Computed values

Measurements on Cu2HgSnSe4 (I-42m) find a volume of 24.25 Å³/atom (diffraction). At the GGA-PBEsol level, Cu2HgSnSe4 (I-4) shows a volume of 24 Å^3/atom.
At the r²SCAN level, Sr<sub>2</sub>CoN<sub>2</sub>O<sub>8</sub> (C2/m) (at 2 gigapascals) (remark: doubtful: the cells may be in different spin or electronic states, so their differences needn't come from the stated change) shows a distance from O to its farthest first-shell neighbor of 1.440 Å and a change in cell volume of -3.785 %.